Calculated properties

InGaZnO4 (IGZO) (space group R3m) by rVV10 → calculated smallest direct gap 1.249 eV [lab value: InGaZnO4 (R-3m): band gap = 3.27 eV (powder, optical gap)]
Ba4SiF4 (space group C2/m) by DFT (PBEsol) → energy of formation -2.54 eV per atom
CaPdO3 (calcium palladium oxide) (space group P63/mmc), P = 4 GPa by DFT (PBEsol) → volume 12.0 Å³ per atom
sulvanite-type copper niobium sulfide by revTPSS → volume 20.5 Å³ per atom [lab value: volume = 20.80 Å³/atom (294 K, diffraction)]
HgMgTe2 (space group P3m1) by PET-OMat-S (machine-learned potential) → bulk modulus 34 GPa
Al3Ga4P2As5 (space group R3m) by DFT (PBEsol) → hole mass (harmonic mean over directions) 0.181 m_e
Sc2Si4O11 (space group P-1), P = 6 GPa by DFT-LDA (remark: doubtful: it relaxed to a cell whose proportions differ from the given one's by over 8%) → mean electron mass 1.30 electron masses
Ca2Ni2Al intermetallic (space group Immm) by DFT (PBEsol) → density of states within about 0.2 eV of the Fermi level 0.554 states/eV per atom